How well do first-principles methods describe KH (Fm-3m)?

### Volume
| source | value | notes |
|---|---|---|
| DFT (PBEsol) | 22 Å³/atom | calculated |
| CHGNet 0.3.0 (machine-learned potential) | 23.87 Å³/atom | calculated |
| r2SCAN+D4 | 22.26 Å³/atom | calculated |
| revTPSS | 22.71 Å³/atom | calculated |
| HSEsol | 22 Å³/atom | calculated |
| revPBE+D3 | 22.12 Å³/atom | calculated |
| hybrid DFT (HSE06) | 22.81 Å³/atom | calculated |
| DFT (PBE) | 23.09 Å³/atom | calculated |
| BEEF-vdW | 23.84 Å³/atom | calculated |
| MS2 | 22.29 Å³/atom | calculated |
| PBE+D3 | 21.77 Å³/atom | calculated |
| WC | 22.19 Å³/atom | calculated |
| PBE0 | 22.82 Å³/atom | calculated |
| PET-OMAD-S (machine-learned potential) | 22.03 Å³/atom | calculated |
| lab | 23.15 Å³/atom | diffraction |

### Bulk modulus
| source | value | notes |
|---|---|---|
| DFT (r2SCAN) | 15 GPa | calculated |
| AM05 | 13.17 GPa | calculated |
| CHGNet 0.3.0 (machine-learned potential) | 24.75 GPa | calculated |
| PET-OMat-S (machine-learned potential) | 13.38 GPa | calculated |
| DFT (PBE) | 13.9 GPa | calculated |
| DFT (PBEsol) | 14.85 GPa | calculated |
| rev-vdW-DF2 | 14.63 GPa | calculated |
| DFT (LDA) | 17.56 GPa | calculated |
| r2SCAN+D3(BJ) | 15.57 GPa | calculated |
| MACE-MPA-0 (machine-learned potential) | 20.94 GPa | calculated |
| PET-OMAD-S (machine-learned potential) | 14.08 GPa | calculated |
| WC | 14.7 GPa | calculated |
| PBEsol+D3 | 14.32 GPa | calculated |
| PBEsol+D3(BJ) | 16.95 GPa | calculated |
| lab | 15.6 GPa | powder, high-pressure X-ray diffraction |

### Formation energy
| source | value | notes |
|---|---|---|
| DFT (PBE) | -0.201 eV/atom | calculated |
| revPBE+D3 | -0.276 eV/atom | calculated |
| BLYP | -0.271 eV/atom | calculated |
| B3LYP | -0.313 eV/atom | calculated |
| r2SCAN+D4 | -0.319 eV/atom | calculated |
| PBE+D3(BJ) | -0.268 eV/atom | calculated |
| DFT (LDA) | -0.316 eV/atom | calculated |
| PBE0 | -0.237 eV/atom | calculated |
| DFT (PBEsol) | -0.224 eV/atom | calculated |
| r2SCAN+rVV10 | -0.309 eV/atom | calculated |
| PET-OMat (a learned potential that was trained on PBE), at its own relaxed structure and not DFT's | -0.197 eV/atom | calculated |
| DFT (r2SCAN) | -0.292 eV/atom | calculated |
| hybrid DFT (HSE06) | -0.227 eV/atom | calculated |
| MACE-MPA-0 (a learned potential that was trained on PBE), at its own relaxed structure and not DFT's | -0.195 eV/atom | calculated |
| lab | -57.8 kJ/mol, or -0.3 eV/atom | formation enthalpy, 298 K, standard heat of formation |
| lab | -14.1 kcal/mol, or -0.306 eV/atom | formation enthalpy, rock-salt |
| lab | -57.7 kJ/mol, or -0.299 eV/atom | formation enthalpy, rock-salt, 298 K |
| lab | -58.99 kJ/mol, or -0.30572 eV/atom | formation enthalpy |

### Lattice constant a
| source | value | notes |
|---|---|---|
| optB86b-vdW | 5.617 Å | calculated |
| DFT (PBEsol) | 5.604 Å | calculated |
| DFT (r2SCAN) | 5.654 Å | calculated |
| PBE0 | 5.673 Å | calculated |
| DFT (PBE) | 5.695 Å | calculated |
| HSE06+D3 | 5.513 Å | calculated |
| r2SCAN0 | 5.648 Å | calculated |
| optB88-vdW | 5.6 Å | calculated |
| r2SCANh | 5.658 Å | calculated |
| PBE+D3 | 5.585 Å | calculated |
| DFT (LDA) | 5.47 Å | calculated |
| hybrid DFT (HSE06) | 5.672 Å | calculated |
| revPBE+D3 | 5.614 Å | calculated |
| r2SCAN+D3 | 5.602 Å | calculated |
| lab | 5.71 Å | rock salt |
| lab | 5.704 Å | 293 K, synchrotron powder XRD |
| lab | 5.7 Å | B1 |
| lab | 5.711 Å | rock salt |

### Cohesive energy
| source | value | notes |
|---|---|---|
| AFQMC on cohesion (with the RPA's size correction) | 1.89 eV/atom | calculated |
| diffusion Monte Carlo, on the r2SCAN structure | 1.91 eV/atom | calculated |
| diffusion Monte Carlo on cohesion (with LDA's fixed nodes) | 1.92 eV/atom | calculated |
| DFT (r2SCAN) | 1.88 eV/atom | calculated |
| AFQMC, on the r2SCAN structure | 1.88 eV/atom | calculated |
| DFT (PBE) | 1.77 eV/atom | calculated |
| r2SCAN+rVV10 | 1.94 eV/atom | calculated |
| lab | 88 kcal/mol, or 1.91 eV per atom | - |
| lab | 1.89 eV per atom | - |

### Density
| source | value | notes |
|---|---|---|
| DFT (PBE) | 1.44 g/cm³ | calculated |
| DFT (r2SCAN) | 1.47 g/cm³ | calculated |
| r2SCAN+rVV10 | 1.5 g/cm³ | calculated |
| HSE06+D3 | 1.59 g/cm³ | calculated |
| DFT (PBEsol) | 1.514 g/cm³ | calculated |
| rev-vdW-DF2 | 1.49 g/cm³ | calculated |
| lab | 1.43 g/cm³ | rock salt, X-ray density |
| lab | 1470 kg/m³, or 1.47 g/cm³ | 298 K |
| lab | 1.4 g/cm³ | - |